Calculated properties

α-Si3N4 (P31c, No. 159)
functional: PBE0
calculated bandgap: 6.86 eV
experiment: optical gap 5.6 eV (powder, diffuse reflectance edge)

ZrSiC2 (R3m)
functional: rSCAN
formation enthalpy: -0.10 eV per atom

Ag2HgBi (F-43m)
functional: PBE+D3(BJ)
formation enthalpy: 0.22 eV per atom

NbWGe2Si2 (Cm), +2% biaxial strain in the (001) plane
functional: revPBE
density of electronic states g(E) within roughly 0.2 eV on either side of the Fermi level: 0.268 states/eV per atom

Al4PN3 (Cm, No. 8)
functional: PBEsol
lowest Γ-point phonon frequency excluding acoustic modes (imaginary reported as negative): 141.2 cm^-1

Ti2BiNaO6 (R3, No. 146), under uniaxial strain of +0.8% in the [0001] direction
functional: GLLB-SC
calculated bandgap: 4.50 eV
experiment: unstrained Bi0.5Na0.5TiO3 (rhombohedral perovskite, R3c): band gap 3.07 eV (powder, UV-vis absorption)

GaBNAs (P-6m2, No. 187)
functional: LDA
remark: without LO-TO splitting
ω_max(Γ): 930 cm^-1

Ca (Im-3m, No. 229)
functional: PBEsol
density of electronic states g(E) within roughly 0.2 eV on either side of the Fermi level: 1.535 states/eV per atom
⟨v_F⟩: 2.965 10⁵ m/s
elastic stiffness coefficient c11: 14.03 GPa
elastic stiffness coefficient c12: 18.20 GPa
elastic stiffness coefficient c44: 11.12 GPa

α-Ga2O3 (R-3c), -1.6% biaxial strain in the (0001) plane
functional: GFN1-xTB (tight binding)
volume: 10.2 Å^3/atom
experiment: unstrained Ga2O3 (C2/m): volume 10.44 Å³/atom (273 K, diffraction)

HfF2I2 (Cmmm, No. 65), at 1.5 GPa
functional: PBE+D3(BJ)
hole eff. mass (directional harmonic avg.): 0.637 mₑ

cubic perovskite FeSrO3 (Pm-3m, No. 221), AFM stacking of FM (001) layers
functional: PBEsol
remark: doubtful
density of electronic states g(E) within roughly 0.4 eV on either side of the Fermi level: 0.308 states/eV per atom

Fe3Ni5 (Pm)
functional: MACE-MPA-0 (machine-learned potential)
shear modulus (VRH average): 76.39 GPa
isotropic Young's modulus in the Voigt–Reuss–Hill (VRH) scheme: 200.7 GPa
Poisson's ratio from the Hill-averaged bulk and shear moduli: 0.314
longitudinal sound velocity v_l (polycrystalline): 5.778 km/s
polycrystalline transverse sound velocity: 3.010 km/s
elastic Debye temperature θ_D: 446.2 K